Formula, Symmetry, experiment, Theory, Remark, Result
orthorhombic Ti3V2B6, "Cmmm, orthorhombic", -, DFT-r2SCAN, -, unscreened plasma energy of free electrons 4.07 eV; least unscreened plasma energy over polarisations 3.32 eV; lowest plasmon 22.41 eV; sunlight absorbed by an opaque piece 47 %; daylight through a 10 nm film 22 %; width of hyperbolic range 0.00 eV
La4C2F5, Immm, -, DFT-r2SCAN, "metallic, and in good metals electrons carry most of the heat", bulk over shear modulus 2.20; longitudinal sound speed 4.29 km/s; transverse sound speed 2.28 km/s; mean sound speed 2.55 km/s; Debye temperature 286 K; minimum lattice thermal conductivity 0.70 W/(m K)
monoclinic CsRbSe5, "Cm, monoclinic", -, r²SCAN+rVV10, -, gap slope with pressure -28.9 meV/GPa; calculated gap slope with log volume 0.55 eV; calculated least direct gap slope with log volume -0.46 eV; hydrostatic bulk modulus 18.9 GPa
monoclinic lithium azide, "C2/m, monoclinic", bulk modulus = 19.1 GPa (equation of state), DFT-r2SCAN, -, bulk modulus 40 GPa
tetragonal Rh8Al, "I4/mmm, tetragonal", -, DFT-r2SCAN, -, resistivity times mean free path along worst axis 8.61 ×10⁻¹⁶ Ω m²; spin polarisation of current 25 %
tetragonal Cs2NiAuBr6, "I4/mmm, tetragonal", -, r²SCAN+U+rVV10, -, magnetic moment 0.00 μB/atom
Y3Rh9Zn3Si2, P-62m, -, DFT-r2SCAN, -, volume 15.6 Å³/atom
tetragonal Y2Rh4Cu2B, "I4/mmm, tetragonal", -, DFT-r2SCAN, -, elastic constant (C11) 281 GPa; elastic constant (C12) 83.0 GPa; elastic constant (C13) 122 GPa; elastic constant (C33) 234 GPa; elastic constant (C44) 53.3 GPa; elastic constant (C66) 53.0 GPa